Hf3S3SeTe2 (P31m) | r2SCAN+SOC (remark: doubtful: it includes the strain energy of another functional's geometry) | formation energy: -1.48 eV/atom
Al2S2Se (Imm2, #44), in the unit cell of Ga2S2Se | HISS | theoretical band gap: 2.49 eV
GaAlN2 (P4/nmm, #129), external pressure of 2.5 GPa | PBEsol on HSE06 bands with spin–orbit coupling | electron mobility at 300 K (mean over directions): 542.4 cm²/(V s) | electron mobility at 300 K (in the basal plane): 578.7 cm²/(V s) | electron mobility at 300 K (along c): 469.8 cm²/(V s) | hole mobility at 300 K (mean over directions): 136.7 cm²/(V s) | hole mobility at 300 K (in the basal plane): 125.8 cm²/(V s) | hole mobility at 300 K (along c): 158.5 cm²/(V s) [measured: Al0.5Ga0.5N (alloy, P63mc): electron mobility = 33.6 cm²/(V s) (film, doped, 1.4e+18 carriers per cm³, 295 K, Hall mobility, van der Pauw Hall effect), electron mobility = 74 cm²/(V s) (film, 4.4e+18 carriers per cm³, n-type, Si-In co-doped); Al0.5Ga0.5N (alloy, wurtzite, P63mc): hole mobility = 2.7 cm²/(V s) (film, 2.2e+17 carriers per cm³, p-type, Mg-doped, on AlN/sapphire template)]
NaLi3B2F10 (C2/m), +1% biaxial strain in the (001) plane | PBEsol | lowest optical phonon at the zone centre (negative if imaginary): -53.09 cm⁻¹
MgAgPdZn (F-43m) | PBEsol (remark: without LO-TO splitting) | highest zone-center phonon: 269 cm-1
SrMgZn2F8 (Cmmm) | GLLB-SC | theoretical band gap: 8.74 eV
PbWF6 (R-3) | SevenNet-0 (machine-learned potential) (remark: without LO-TO splitting) | highest zone-center phonon: 526 cm-1
Hg2SnSiAs4 (I-4, #82) | HISS | electron effective mass: 0.03 m_e